hybrid DFT (HSE06) run on triclinic Cu2InAlSe2S2 [P1] finished: average nearest-neighbor distance around Se (CN = 4) = 2.481 Å
HSE12 run on tetragonal Ga4PN2Sb [P-4m2] finished: average DOS within approximately ±0.2 eV of the Fermi level = 0.157 states/eV per atom
DFT (PBEsol) run on rutile magnesium fluoride finished: average volume per atom = 11.0 A^3/atom [expt.: volume 10.88 Å³/atom (diffraction)]
DFT (r2SCAN) run on tetragonal MgYScAu2 [I-4m2] finished: min. optical phonon freq. at Γ (imag. as negative) = 68.00 cm⁻¹